tetragonal Ir4Mg3Si (space group I4/mmm) by HSE06 (remark: without LO-TO splitting) => highest-frequency Γ mode without LO–TO splitting 406 cm^-1
Nb5MoPt4 (space group P4/mmm) by r2SCAN => theoretical density 13.28 g/cc, mean nearest-neighbour (NN) spacing 2.786 angstrom, length of lattice vector a 3.437 angstrom, unit-cell edge length c 14.20 angstrom, mean distance between the platinum site and the 14 closest atoms 2.989 angstrom
CuAu-ordered InGaSb2 (space group P-4m2) by PBEsol => mean atomic volume 31.5 Å³ per atom
tetragonal SrFeSn2Ge (space group I4mm) by PBEsol => mean atomic volume 22.3 Å³ per atom
trigonal Gd2Pd6In (space group P-3m1), uniaxial [0001] strain of -1.5% by HSE06 => spin polarization near the Fermi level 7.44 %, maximum local spin moment 7.098 μ_B, ΔE vs. the undeformed cell 0.948 meV/atom, applied uniaxial stress (σ > 0 for tension) -0.971 GPa
rhombohedral V3Cr3Ge2 (space group R32) by PBEsol => ΔH_f -0.34 eV atom⁻¹
Al2B2P3Sb (space group P3m1) by PBEsol => near-Fermi-level density of states (DOS, window half-width ≈ 0.2 eV) 0.185 states/eV per atom
tetragonal YPd5S (space group P4/mmm) by MACE-MPA-0 (machine-learned potential) => shear modulus (VRH average) 37.52 GPa, Hill Young's modulus E_H 101.7 GPa, elastic stiffness c11 156.2 GPa, elastic stiffness c12 106.8 GPa, elastic stiffness c13 86.19 GPa, elastic stiffness c33 186.0 GPa
orthorhombic IrGe (space group Pnma), at a pressure of 12 GPa by r2SCAN => mean atomic volume 14.8 Å³ per atom; vs measured: IrGe (Pnma) at ambient pressure: volume 15.37 Å³/atom (diffraction)
tetragonal Sr2LaO3F (space group P4/nmm) by PBEsol => orientationally averaged effective hole mass (harmonic average) 1.500 mₑ
rhombohedral Li2MgCdN2 (space group R3m), with the lattice vectors of Li2MgZnN2 by HSEsol => calculated energy gap 2.03 eV
rhombohedral AgInSTe (space group R3m) by PBEsol => incompressibility 51 GPa
tetragonal Ba2MnTeO6 (space group P4/mmm), P4/mmm atomic arrangement with 67% mixed pairs by r2SCAN => theoretical density 6.580 g/cc, mean nearest-neighbour (NN) spacing 2.169 angstrom
orthorhombic Mo5CoPd3Pt (space group Pmm2) by r2SCAN => theoretical density 11.91 g/cc, mean nearest-neighbour (NN) spacing 2.641 angstrom, length of lattice vector a 2.701 angstrom, b lattice parameter 4.037 angstrom, unit-cell edge length c 13.47 angstrom, mean distance between the molybdenum site and the 12 closest atoms 2.751 angstrom
tetragonal Fr2NiH4 (space group I4/mmm), at a pressure of 4.5 GPa by r2SCAN => CBM effective mass 0.42 mₑ
tetragonal Fe5Co3 (space group I4/mmm) by PBEsol => incompressibility 223 GPa